Simulation summary

BaYCuS3 (Cmcm) by DFT (PBEsol) (remark: doubtful) -> ε∞ (isotropic average) 7.008, direction-averaged n(0) 2.647
InLiRbCsH6 (P3m1, #156), biaxially strained by +1.6% in the (0001) plane by DFT (r2SCAN) -> lowest q = 0 optical phonon frequency ν_opt (minus sign if imaginary) 42.09 cm^-1, ε∞ (isotropic average) 3.233, direction-averaged n(0) 1.798, double refraction (ne − no) 0.057
InAsS4 (I-4, #82) by DFT (PBEsol) -> incompressibility 18 GPa
Si5C3 (I-42m), +1.5% uniaxial strain along [001] by PBEsol on HSE06 bands+SOC (remark: doubtful) -> μn (directional avg., T = 300 K) 2496 cm²/(V s), electron mobility along the stress direction at 300 K 1500 cm²/(V s), mean transverse electron mobility (⊥ to the loading axis, 300 K) 2994 cm²/(V s), μh (300 K, directional average) 227.8 cm²/(V s), longitudinal hole mobility μh (along the stress, T = 300 K) 166.2 cm²/(V s), μp (⊥ stress, avg., 300 K) 258.6 cm²/(V s)
sodium lithium fluoride (NaLi2F3) (Immm, #71) by AM05 (remark: doubtful) -> direction-averaged hole mass mh (harmonic mean) 2.442 mₑ
magnesium germanium nitride (R-3m, #166) by PET-MAD-S 1.6 (machine-learned potential) (remark: doubtful: the cell is unstable against strain in DFT) -> second-order elastic constant C44 2.47 GPa, Hill-averaged Poisson ratio 0.364
GaIn2AsSb2 (P3m1, #156), biaxially strained by -1.5% in the (0001) plane by DFT (r2SCAN) -> mean atomic volume 30 Å3/atom
ZrSi2C3 (Imm2, #44) by DFT (PBEsol) -> lowest q = 0 optical phonon frequency ν_opt (minus sign if imaginary) 167.1 cm^-1
ZrZnSn (P63/mmc) by DFT (PBEsol) -> ρλ along the c-axis 7.679 10⁻¹⁶ Ω m²
ZnIn2Se4 (P-42m), -2% biaxial strain in the (001) plane by PET-OMat-S (machine-learned potential) -> lowest q = 0 optical phonon frequency ν_opt (minus sign if imaginary) 53.50 cm^-1
Pb4SnS2Te3 (Cm, #8) by N12-SX -> calculated energy gap 0.7 eV
barium indium oxide (Ba3In2O6) (I4/mmm, #139), sheared by +4.5% between the [110] and [001] axes by PET-MAD-S 1.6 (machine-learned potential) (remark: without LO-TO splitting) -> highest phonon wavenumber at q = 0 (without LO–TO splitting) 584 cm^-1
indium gallium aluminum oxide (InGa2AlO6) (P1, #1) by DFT (LDA) -> electron effective mass 0.25 mₑ
silver zinc gallium selenide (AgZn2GaSe4) (I-42m, #121), ε_[110] = -2.4%, uniaxial by r²SCAN+D4 -> total energy per atom referenced to zero strain 2.915 meV atom⁻¹, uniaxial stress (+ tensile, − compressive) -1.654 GPa
Ru2Si3 (I4/mmm), on the lattice of Ru2Al3 by MACE-MPA-0 (machine-learned potential) -> lowest q = 0 optical phonon frequency ν_opt (minus sign if imaginary) 59.76 cm^-1
Pt-Ag compound PtAg8 (I4/mmm, #139) by MACE-MPA-0 (machine-learned potential) -> incompressibility 95 GPa
Mg-Nb-Cu-Ni compound MgNbCuNi (F-43m, #216) by SevenNet-l3i5 (machine-learned potential) -> lowest q = 0 optical phonon frequency ν_opt (minus sign if imaginary) 81.61 cm^-1
PdSi2P3 (Imm2), on the lattice of NiSi2P3 by PBEsol+DMFT -> largest long-lived d-shell local moment in the paramagnetic state 0.016 μ_B, largest instantaneous d-shell moment m_inst 0.752 μ_B, mass enhancement m*/m 1.020
magnesium zinc selenide (MgZnSe2) (P3m1, #156), ε_[0001] = -2%, uniaxial by DFT (r2SCAN) -> total energy per atom referenced to zero strain 2.506 meV atom⁻¹, uniaxial stress (+ tensile, − compressive) -1.562 GPa
Sc4PSe3 (Pm-3m), +2% biaxial strain in the (111) plane by DFT (PBEsol) -> total energy per atom referenced to zero strain 6.859 meV atom⁻¹, average in-plane stress (σxx + σyy)/2 (tensile > 0) 2.820 GPa
Bi2Sn3As6 (R3m) by vdW-DF2 -> electronic DOS in a window of about ±0.4 eV centered on the Fermi energy 0.318 states/eV per atom
CdZn2HgSSe3 (Cm, #8) by DFT (r2SCAN) -> mean atomic volume 25 Å3/atom
magnesium scandium tin nitride (MgSc2SnN4) (I-42m, #121) by WC (remark: doubtful: it includes the strain energy of another functional's geometry) -> ΔEf -1.0 eV/atom
Ca-Pt-Ni-Ga compound CaPtNiGa2 (I-4m2, #119) by HSEsol -> lowest q = 0 optical phonon frequency ν_opt (minus sign if imaginary) 115.6 cm^-1
MgCaLi2Br4Cl2 (P1, #1) by r²SCAN+D3(BJ) -> calculated energy gap 5.4 eV
BiSbSeTe2 (P2/m, #10), ε_[010] = +1.5%, uniaxial by rVV10 -> lowest q = 0 optical phonon frequency ν_opt (minus sign if imaginary) 38.88 cm^-1
magnesium zinc oxide (MgZnO2) (P-4m2, #115), biaxially strained by -3% in the (001) plane by r²SCAN0 -> calculated direct gap Eg,dir 4.471 eV; vs expt.: MgZnO2 (alloy, P63mc): band gap = 4.5 eV (film)
CuAl3P2Se2 (P-4m2) by DFT (PBEsol) -> electron effective mass 0.40 mₑ
Pd-Ni compound Pd4Ni (Immm, #71), at the lattice parameters of Rh4Ni by DFT (r2SCAN) -> net magnetic moment μ 0.5 μB/atom
La-Ir-Ni-Pd compound La4Ir4NiPd (C2/m, #12) by optB88-vdW (remark: doubtful: it includes the strain energy of another functional's geometry) -> mixing energy relative to La2Ir2Ni and La2Ir2Pd in the Immm structure -0.007 meV atom⁻¹
In (I4/mmm), +2% uniaxial strain along [001] by DFT (PBEsol) (remark: doubtful: the k-mesh, or the interpolation on it, may be too coarse) -> total energy per atom referenced to zero strain 0.462 meV atom⁻¹, uniaxial stress (+ tensile, − compressive) 0.243 GPa
La2Cu (I4/mcm) by hybrid DFT (HSE06) -> mean atomic volume 30 Å3/atom